Simulation summary

hexagonal Ca2Zn2SiGe in P-6m2 by DFT-PBEsol => elastic constant C33 58.72 GPa, elastic constant C44 42.33 GPa, Poisson's ratio (Hill average) 0.193, longitudinal speed of sound in a polycrystal 5.263 km/s, transverse speed of sound in a polycrystal 3.246 km/s, elastic Debye temperature 388.6 K
rhombohedral Lu2C3N6 in R32, +2.25% biaxial strain in the (10-10) plane by DFT-r2SCAN => static permittivity 9
trigonal ordered Ga0.5Al0.5P in P3m1 by DFT-PBEsol (remark: without LO-TO splitting) => top optical phonon 436 cm⁻¹
trigonal TiMoS3Se in P3m1 by DFT-PBEsol => calculated band gap 0.0 eV
hexagonal BaHgO2 in P6_3/mmc by DD-RSH-CAM+SOC => calculated band gap 5.5 eV
1T-NbSe2 in P-3m1 by rVV10 => lattice constant a 3.525 Å, lattice constant c 6.326 Å, density 6.120 g/cm³, mean distance to the nearest neighbour 2.641 Å, shortest distance from Nb to its first shell of neighbours 2.641 Å, longest distance from Nb to its first shell of neighbours 2.641 Å [expt.: a = 3.53, c = 6.29 Å (1T); NbSe2 (P63/mmc): density 6.28 g/cm³]
cubic CaMnCr4Se8 in F-43m, -1% uniaxial strain along [111] by HISS => calculated band gap 1.6 eV
tetragonal LaPd2GeSi in I4mm by DFT-r2SCAN => energy of formation -0.9 eV per atom
rhombohedral Cs2KInCl6 in R-3 by DFT-PBEsol => mean electron mass 0.58 electron masses
TaCr2 in Fd-3m, -1% uniaxial strain along [111] by MN12-SX => calculated band gap 0.0 eV
Ba2In2O5 in Ima2, -1.2% uniaxial strain along [100] by B3LYP => calculated band gap 2.6 eV [expt.: Ba2In2O5 (Ima2): optical gap 2.94 eV (at an unstated temperature, by diffuse reflectance spectroscopy, on a polycrystal)]
MgCd2SeSTe in Cm, +3% biaxial strain in the (001) plane, other dimensions held by DFT-r2SCAN => energy relative to the unstrained cell 16.44 meV/atom, mean in-plane stress, positive in tension 2.864 GPa